DFT results

NaOCN (sodium cyanate) (No. 160) was studied in r2SCAN meta-GGA (remark: without LO-TO splitting), where its highest zone-center phonon equals 2270 cm⁻¹.
Within r2SCAN+rVV10, CoAlSb$_{2}$Se$_{6}$ (No. 11) (remark: without LO-TO splitting) is found to have a highest zone-center phonon of 336 cm⁻¹.
BSF (No. 156) was studied in r2SCAN+rVV10 (remark: without LO-TO splitting), where its highest zone-center phonon equals 1238 cm⁻¹.
rock-salt lead(II) telluride (No. 225) was studied in r2SCAN+rVV10 (remark: without LO-TO splitting), where its highest zone-center phonon equals 35 cm⁻¹. Measurements on it find a highest zone-centre phonon of 31.7 cm⁻¹ (a transverse optical mode, at 300 K).